rSCAN predicts that LiH(110) (space group Fm-3m) (12.6 Å slab) has an electron affinity χ of 1.12 eV. optB88-vdW predicts that a two-dimensional (2D) nanosheet of α-HfNCl (2-layer stack) has an electron affinity χ of 4.16 eV. PBE+D3(BJ) gives selenium-site arsenic (AsSe) in InGaSeTe (space group R3m) (-2.4% biaxial strain in the (0001) plane (indexed on the ordered cell), 1 in 7) a lattice constant a of 3.962 angstrom, a cell length c of 24.75 angstrom, a ⟨d_NN⟩ (dopant site, 3-fold coordination) of 2.597 angstrom and an atomic volume change ΔΩ/Ω_0 of -2.298 %. GFN1-xTB (tight binding) predicts that zinc-blende GaP (space group F-43m) has an incompressibility of 69 GPa. Experimentally, it has a bulk modulus of 89 GPa (cubic). LDA gives tellurium-site chlorine (ClTe) (6-fold site) in a sheet of GeIn2Te4 (dopant: Cl, 6.25%) a DOS within ~0.4 eV of E_F of 0.249 states/eV per atom. r²SCAN gives rocksalt ScN(001) (13.5 Å slab) an ionization potential of 3.68 eV. MACE-MPA-0 (machine-learned potential) predicts that titanium-site scandium (ScTi) (next to 6 Se) in Ti2SSe3 (space group P3m1) (on 1 of 8 sublattice sites) (remark: doubtful: it includes the strain energy of another functional's geometry) has a substitution energy E_sub of -0.35 eV. LDA predicts that rhombohedral Sb(0001) (14.7 Å slab) has a surface energy of 0.33 J/m2. PBE+D3(BJ) predicts that a two-dimensional (2D) nanosheet of BiSbTe3 (space group P2/m) (1-layer slab) has an electron affinity χ of 4.24 eV. r²SCAN predicts that 3R-AgNiO2 (space group R-3m) has a DOS within ~0.4 eV of E_F of 0.394 states/eV per atom, a spin polarisation of the electronic states near the Fermi level of 99.33 % and a highest spin moment of any atom of 0.992 μ_B. As measured, AgNiO2 (2H delafossite, charge-ordered tripled cell, P6322) has an ordered moment of 1.552 μB (for Ni, 4 K, neutron powder diffraction). revPBE gives MnCoPdNi(110) (space group Pmm2) (6.4 Å slab) a total magnetic moment per atom of 1.66 Bohr magnetons per atom. HSE06@PBE gives β-quartz SiO2 a theoretical VBM–CBM gap of 7.38 eV. Experiment gives SiO2 (amorphous, fused silica) a band gap of 9.0 eV (298 K). LDA gives cuprite-type Ag2O(111) (10.7 Å slab) a surface energy of 0.74 J/m2. LAK predicts that HfSnS4(110) (space group Imma) (10.3 Å slab) (remark: doubtful: it includes the strain energy of another functional's geometry) has a surface energy of 0.43 J/m2. GGA-PBEsol predicts that Al4PAs2Sb (space group Pmm2) has a lattice constant a of 4.065 angstrom, a lattice parameter b of 8.149 angstrom and a cell length c of 5.723 angstrom. GGA-PBE predicts that LaPt2Si2(100) (space group P4/nmm) (8.6 Å slab) has a WF of 4.00 eV.